| Compound | Space group | System | Theory | Remark | Result | measured |
|---|---|---|---|---|---|---|
| ordered Sc0.6In0.2Al0.2N | Cm | +1.2% biaxial strain in the (100) plane | DFT-r2SCAN | - | theoretical bandgap 1.33 eV | - |
| AlTaO4 | C2/m | +1.5% uniaxial strain along [010] | PET-MAD-S 1.6 (machine-learned potential) | - | V/N 11.8 Å³/atom | unstrained AlTaO4 (C2/m): volume = 11.73 Å³/atom (diffraction) |
| ordered PbZr0.5Ti0.5O3 | P4mm | - | DFT-HSE06 | - | theoretical lowest direct bandgap 3.447 eV | - |
| ordered CoGe0.25Si0.75 | R3 | - | MACE-MPA-0 (machine-learned potential) | - | lowest Γ-point phonon frequency excluding acoustic modes (imaginary reported as negative) 164.6 cm^-1 | - |
| BaNiS2 | P4/nmm | +2% uniaxial strain along [110] | PET-MAD-S 1.6 (machine-learned potential) | - | V/N 21.9 Å³/atom | unstrained BaNiS2 (P4/nmm): volume = 21.82 Å³/atom (diffraction) |
| InSbSeTe2 | - | freestanding sheet | rSCAN | doubtful | ionization energy 5.12 eV | - |
| boron nitride | Fmm2 | - | vdW-DF-cx | without LO-TO splitting | maximum zone-center phonon frequency (no LO-TO splitting) 1388 cm^-1 | BN (hexagonal layered (h-BN), P63/mmc): highest zone-centre phonon = 1365 cm⁻¹ (powder, Raman spectroscopy) |
| Mn5FeSn2 | Amm2 | +1.2% biaxial strain in the (010) plane | DFT-PBE | - | V/N 14.0 Å³/atom | - |
| ordered In0.5Ga0.25Al0.25P | P3m1 | - | LAK | - | V/N 23.8 Å³/atom | - |
| Co3Pt3Cu6B5 | P-62m | - | DFT-PBE | - | magnetization M 0.00 μB per atom | - |
| Nb2Ru4CuAl3 | Amm2 | -0.8% biaxial strain in the (010) plane | PET-MAD-S 1.6 (machine-learned potential) | - | V/N 14.2 Å³/atom | - |
| WTaCN | Pm | - | DFT-r2SCAN | - | mean density of states in a window of roughly ±0.4 eV centred on EF 0.264 states/eV per atom | - |
| WMoS2Se2 | Cm | +0.5% biaxial strain in the (100) plane | GFN1-xTB (tight binding) | - | theoretical lowest direct bandgap 0.905 eV | WMoS2Se2 (alloy, P63/mmc): optical gap = 1.74 eV (nanostructure, UV-Vis absorbance) |
| cesium oxide | - | freestanding sheet | DFT-PBE | - | ionization energy 1.74 eV | - |
| RbKAg2 | Fm-3m | at 2 GPa | DFT-r2SCAN | - | mean density of states in a window of roughly ±0.2 eV centred on EF 0.119 states/eV per atom | - |
| tungsten disulfide | - | freestanding sheet | r²SCAN+SOC | - | electron affinity 4.05 eV | - |